crystal, symmetry, case, functional, cell volume per atom [Å³ per atom], experiment
cobalt selenide (CoSe), P63/mmc, -, GGA-PBEsol, 14.0, volume = 15.12 Å³/atom (diffraction)
LiNbO3-type MgSnO3, -, 5 GPa, GGA-PBEsol, 10.9, -
cubic SnHfO3, -, 12 GPa, GGA-PBEsol, 13.0, -
Ti3VC2N2, R-3m, uniaxial [0001] strain of -1.6%, GFN1-xTB (tight binding), 8.8, -
copper gallium oxide (CuGaO2), I4mm, 16 GPa, r2SCAN+D3(BJ), 10.4, CuGaO2 (R-3m) at ambient pressure: volume = 11.32 Å³/atom (diffraction)
calcium boride (CaB6), Pm-3m, uniaxial [001] strain of -1.5%, MACE-MPA-0+D3(BJ) (machine-learned potential), 9.7, unstrained CaB6 (Pm-3m): volume = 10.17 Å³/atom (diffraction)
Ca3Au8, Im-3m, -, r²SCAN, 22.4, -
LaMnSi2, P4/mmm, -, MACE-MPA-0 (machine-learned potential), 17.1, "LaMnSi2 (Cmcm): volume = 18.86 Å³/atom (293 K, diffraction)"
KScZr2O6, Amm2, at 16 GPa, MACE-MPA-0 (machine-learned potential), 13.3, -
titanium iridium platinum silicide (TiIr2PtSi4), Pm, uniaxial [010] strain of -3%, PET-OMat-S (machine-learned potential), 15.4, -
FeIr3PtNi3 intermetallic, P-4m2, -, GGA-PBE, 13.0, -
WHf2ReS5Se3, Pm, -, r2SCAN+D3(BJ), 20.7, -
Pd3Cu3Sn2, R-3m, -, PW91, 15.6, -
CaRuO2S, P4/mmm, -, GGA-PBE, 15.1, -
zirconium hafnium nitride (Zr4HfN5), R-3m, -, r²SCAN, 12.0, -
TiSi2O6, C222, -, PET-OMAD-S (machine-learned potential), 15.7, -